Simulation summary

With r2SCAN meta-GGA, we obtain for AgSbHF5 (I4mm) a calculated density of 3.766 g/cc, an avg. NN distance rNN of 1.868 Å, a unit-cell parameter a of 6.062 Å, a length of lattice vector c of 7.815 Å, a mean nearest-neighbour (NN) separation for fluorine of 1.928 Å and a mean nearest-neighbour (NN) separation for hydrogen of 1.751 Å. Calculations on the (11-20) surface of Y2CF2 (P-3m1) (9.1 Å film) with r2SCAN meta-GGA yield a specific surface energy of 1.65 J/m². With DFT (PBEsol), we obtain for a slab model of the (100) surface of Ag2 Ba1 Ga1 Ge1 (thickness t ≈ 9 Å (ordered-cell indices), Zn substitution at the outermost Ag sites) a computed band-gap energy of 0.00 eV. Calculations on a Nb1 Si1 Ta1(110) slab (No. 69) (6.6 Å thick layer) with DFT (PBEsol) yield a specific surface energy of 2.67 J/m². Calculations on the (110) surface of BaZrF6 (Cmme) (6.3 Å film) with r2SCAN meta-GGA yield an ionization potential (IP) of 8.62 eV. Calculations on a slab model of the (100) surface of Sc2 Sn1 Zn2 (thickness t ≈ 10 Å (ordered-cell indices), Y substitution at the outermost Sc sites) with HSE06 hybrid DFT yield a WF of 3.23 eV. With HSE06 hybrid DFT, we obtain for the neutral gold vacancy (VAu) (next to 5 Au, 4 In and 1 Sn) in Au6 In2 Sn1 (No. 12) (27-site supercell, all Δμ = 0 relative to the elemental phases) (remark: doubtful: it includes the strain energy of another functional's geometry) an E_form of 0.25 eV. With r2SCAN meta-GGA, we obtain for Mn substituting for Na in Rb2NaInF6 (Fm-3m) (1 in 4) (remark: doubtful: the moment doesn't fit the electron count, so bands are partly filled on this k-mesh) a total spin moment per cell of 5.407 μB and a maximum atom-resolved spin moment of 4.462 μB. With r2SCAN meta-GGA, we obtain for boron substituting for indium (BIn) in cubic InP (No. 216) (1 out of 16) an energy of substitution of 1.54 eV. Experimentally, undoped Ba2CdTeO6 (I4/m) has a band gap of 3.3 eV (powder, diffuse reflectance). Calculations on a neutral cadmium antisite on the barium site (CdBa) in double perovskite Ba₂CdTeO₆ (supercell of 30 atoms) with PBE0 (remark: doubtful: the cell's symmetry or starting geometry may have kept it from a lower structure) yield a computed largest Eg near the Fermi energy of 3.227 eV and a computed occupied-unoccupied gap of 3.227 eV. With DFT (PBEsol), we obtain for the neutral cadmium vacancy (VCd) (site 1 of 6) in Cd6 Hg1 S3 Te4 (No. 160) (supercell of 42 atoms) (remark: doubtful) a total spin moment per cell of 0.386 μB and a maximum atom-resolved spin moment of 0.057 μB. With r2SCAN meta-GGA, we obtain for Au1 La8 Zn2 (No. 12) a DOS near EF (about ±0.4 eV) of 1.046 states/eV per atom. Calculations on lanthanum substituting for yttrium (LaY) (site 3 of 3) in Ag1 Mg4 Y5 (No. 123) (1 out of 20) with r2SCAN meta-GGA yield a unit-cell parameter a of 3.781 Å, a length of lattice vector c of 18.90 Å, a mean distance between the dopant and its 14 nearest neighbours of 3.513 Å and a volume change per atom of 0.685 %. With r2SCAN meta-GGA, we obtain for a Cu1 Ge2 Hf2(100) slab (No. 12) (8.9 Å thick layer) a specific surface energy of 1.94 J/m². Calculations on a H6 Pt1 Rb2(110) slab (No. 225) (11.9 Å thick layer) with sX-LDA yield a computed smallest valence-to-conduction band gap at the same k-point of 4.232 eV. With DFT (PBEsol), we obtain for Zn substituting for Ni in Na2NiH4 (I4/mmm) (1 in 9) a DOS near EF (about ±0.4 eV) of 0.153 states/eV per atom. With PET-OMAD-S (machine-learned potential), we obtain for an Al3 As5 B1 In1(112̄0) slab (No. 160) (5.9 Å thick layer) a specific surface energy of 0.53 J/m². Calculations on Ir1 Rh1 Sc3 Sn1 (No. 139) with v2-sregTM yield a DOS near EF (about ±0.4 eV) of 0.492 states/eV per atom. Calculations on the neutral silicon vacancy (VSi) (site 1 of 4) in Ge11 Si4 Sn1 (No. 1) (32-site supercell, all Δμ = 0 relative to the elemental phases) with vdW-DF-cx (remark: doubtful: it includes the strain energy of another functional's geometry) yield an E_form of 2.27 eV. With r2SCAN meta-GGA, we obtain for a neutral calcium antisite on the zinc site (CaZn) in Ca2 Rh3 Zn1 (No. 166) (supercell of 24 atoms) an average nearest-neighbor outward relaxation at the defect site of 0.091 Å and a maximum host-atom displacement of 0.096 Å. Calculations on a Mo3 Ta2(0001) slab (No. 166) (9.3 Å thick layer) with HSE12s yield a DOS near EF (about ±0.2 eV) of 0.844 states/eV per atom. Calculations on Mg1 Mn1 S1 Te1 (No. 26) with PBEsol+DMFT yield a largest screened d-shell local moment in the paramagnetic phase of 4.829 μB and a largest instantaneous d-shell moment m_inst of 4.847 μB. Calculations on indium substituting for cadmium (InCd) (site 2 of 3) in Cd3 Se5 Te1 Zn3 (No. 8) (1 out of 9) with DFT-LDA (remark: doubtful: it includes the strain energy of another functional's geometry) yield an energy of substitution of 0.87 eV. With r2SCAN meta-GGA, we obtain for an As1 Hf2 P1(101̄0) slab (No. 166) (4.3 Å thick layer) (remark: doubtful: it includes the strain energy of another functional's geometry) a specific surface energy of 1.29 J/m².